Simulation summary

## AuAgCd2 [#225]
PBEsol results
stiffness matrix element C44: 56.80 GPa
ν (Hill average): 0.421

## Mn3Cd3O8 [#12], +1.5% uniaxial strain along [010]
LDA results
largest single-site spin moment (m_max): 3.832 μB

## Ta3VO10 [#38], +3% shear strain between [001] and [100]
r²SCAN results
remark: doubtful
me*: 1.79 m0

## SnSi7C8 [#160]
MACE-MPA-0 (machine-learned potential) results
ΔEf: -0.09 eV per atom

## Ni [Fm-3m]
LDA results
compression modulus: 254 GPa
experiment: bulk modulus 188 GPa (fcc, 0 K)

## MnFePt3Ni3 [P4mm]
SevenNet-l3i5 (machine-learned potential) results
GH: 70.55 GPa
E_VRH: 194.5 GPa
stiffness matrix element C11: 367.2 GPa
stiffness matrix element C12: 247.4 GPa
stiffness matrix element C13: 229.7 GPa
stiffness matrix element C33: 291.2 GPa

## TiCoNi2Al4 [#6]
PBEsol results
mean atomic volume: 13.9 Å3/atom

## Cd4SSeTe2 [Pm], +0.5% uniaxial strain along [010]
PBE results
mean atomic volume: 31.7 Å3/atom

## Li8SnO6 (octalithium stannate) [#185]
r²SCAN results
stiffness matrix element C33: 132.2 GPa
stiffness matrix element C44: 56.50 GPa
ν (Hill average): 0.247
longitudinal sound velocity vl (polycrystalline): 6.729 km/s
polycrystalline transverse sound velocity: 3.902 km/s
ΘD (elastic): 601.9 K

## CdCl2 (cadmium dichloride), nanosheet, +2% uniaxial strain in its plane, at right angles to a shortest lattice vector
LDA results
IP: 8.14 eV

## RuIr2Co [#12], +1.6% biaxial strain in the (001) plane
PBE results
maximum first-shell Ir–neighbour separation r_max: 2.732 Å
strain component in the direction normal to (001): -1.039 %

## Y2InN3 [#164], at 15 GPa
PET-MAD-S 1.6+D3(BJ) (machine-learned potential) results
mean atomic volume: 12.7 Å3/atom

## Sc5AlN6 [#187]
WC results
mh* (harmonic average over directions): 0.351 m0

## Co4HfTaGe4 [Cmmm]
PBEsol results
calculated band-gap energy: 0.00 eV

## Li2Pt7Pd7 [Cm], +1.6% biaxial strain in the (010) plane, other dimensions held
AM05 results
density of states within about 0.4 eV of the Fermi energy: 1.131 states/eV per atom

## GeSi3 [#12], at 1 GPa
r²SCAN results
cell parameter a: 12.83 Å
b lattice parameter: 3.872 Å
c: 6.697 Å
D_calc: 3.180 g/cm3
avg. NN distance rNN: 2.353 Å
min. Ge–1NN distance: 2.378 Å

## MgAg2Al [#225]
PBEsol+D3(BJ) results
density of states within about 0.2 eV of the Fermi energy: 0.199 states/eV per atom
average Fermi velocity: 13.26 10⁵ m/s

## Ba4CaV5O15 [#83]
PBE+U results
largest single-site spin moment (m_max): 1.020 μB

## Zn7S4Se3 [#160], -0.8% biaxial strain in the (0001) plane
r²SCAN results
calculated lowest direct band-gap energy E_dir: 2.011 eV

## AlN [Fm-3m], +1% uniaxial strain along [111]
PBEsol results
cell parameter a: 4.066 Å
D_calc: 4.049 g/cm3
avg. NN distance rNN: 2.033 Å
min. N–1NN distance: 2.033 Å
maximum first-shell N–neighbour separation r_max: 2.033 Å
average lateral strain: -0.075 %
experiment: unstrained AlN (Fm-3m): a = 4.045 Å (powder); unstrained AlN (P63mc): density 3.3 g/cm³ (ceramic, 99% purity)

## HfZr3O8 [#21], +1.5% biaxial strain in the (100) plane
PBE results
strain energy: 3.355 meV per atom
average in-plane normal stress (+ tensile, − compressive): 2.463 GPa

## ZrTiH2 [#47], +3% uniaxial strain along [010]
AM05 results
density of states within about 0.2 eV of the Fermi energy: 0.591 states/eV per atom
average Fermi velocity: 2.813 10⁵ m/s
strain energy: 4.182 meV per atom
uniaxial stress (tension positive): 3.498 GPa

## Cu3In5 [#6], -0.5% biaxial strain in the (001) plane
PBEsol results
cell parameter a: 5.865 Å
b lattice parameter: 3.313 Å
c: 8.198 Å
D_calc: 8.082 g/cm3
avg. NN distance rNN: 2.622 Å
min. Cu–1NN distance: 2.513 Å

## TiSn2S3Se3, sheet, +1% uniaxial strain along a shortest lattice vector, other dimensions held
r²SCAN results
remark: doubtful
EA: 6.03 eV